First-principles data

Nb2Mo [I4/mmm], no spin / DFT-r2SCAN / volume: 17.1 Å³ per atom
CaSnN2 [R-3m] / r²SCAN+rVV10 / volume: 13.0 Å³ per atom
cubic Cs2AgCrBr6 [No. 225] / r²SCAN+rVV10 / volume: 30.4 Å³ per atom
hexagonal La2Ni2I [No. 194] / r²SCAN+rVV10 / volume: 25.7 Å³ per atom
MnCrAsO6 [P-421m] / r²SCAN+U / volume: 9.4 Å³ per atom
triclinic Cs2LiNbS4 [No. 2] / DFT-PBE / volume: 32.6 Å³ per atom; vs experimental value: volume = 30.37 Å³/atom (diffraction)
monoclinic palladium bromide [No. 12] / optB86b-vdW / volume: 27.0 Å³ per atom; vs experimental value: PdBr2 (C2/c): volume = 27.39 Å³/atom (diffraction)
orthorhombic Cs6BiH2I [No. 44] / r²SCAN+rVV10 / volume: 41.7 Å³ per atom
monoclinic antimony(III) oxide [No. 4], no spin / r²SCAN+rVV10 / volume: 16.9 Å³ per atom; vs experimental value: Sb2O3 (Fd-3m): volume = 17.10 Å³/atom (diffraction)
RbRu3O6 [Cmcm] / r²SCAN+rVV10 / volume: 15.4 Å³ per atom
monoclinic MgVO3 [No. 12] / r²SCAN+U / volume: 12.9 Å³ per atom; vs experimental value: MgVO3 (Cmmm): volume = 13.88 Å³/atom (diffraction)
trigonal LiVSe2 [No. 164] / DFT-r2SCAN / volume: 18.6 Å³ per atom
Ti2MoAu [Fm-3m] / DFT-r2SCAN / volume: 16.0 Å³ per atom
trigonal vanadium(II) fluoride [No. 162] / r²SCAN+rVV10 / volume: 11.9 Å³ per atom; vs experimental value: VF2 (P42/mnm): volume = 12.44 Å³/atom (diffraction)
hexagonal LaPdIn [No. 189] / DFT-r2SCAN / volume: 24.2 Å³ per atom
tetragonal Ti4PtCd [No. 123] / DFT-PBE / volume: 17.4 Å³ per atom
Lu4OsAu3 [Im-3m], no spin / DFT-r2SCAN / volume: 20.6 Å³ per atom
NiFe2F6 [C2/m] / r²SCAN+U / volume: 11.6 Å³ per atom
rhombohedral Fe2CrO3F3 [No. 148] / r²SCAN+U / volume: 11.5 Å³ per atom
monoclinic BaCeMo2O6 [No. 4] / r²SCAN+U / volume: 13.5 Å³ per atom
YCI [C2/m] / r²SCAN+D4 / volume: 24.9 Å³ per atom; vs experimental value: volume = 24.03 Å³/atom (diffraction)
trigonal BaSr2MgSi2O8 [No. 164] / DFT-HSE06 / volume: 13.1 Å³ per atom
hexagonal Y2Pt3Ge [No. 194] / DFT-r2SCAN / volume: 18.4 Å³ per atom
rhombohedral graphite (carbon) [No. 166] / r²SCAN+rVV10 / volume: 8.7 Å³ per atom; vs experimental value: volume = 8.74 Å³/atom (diffraction)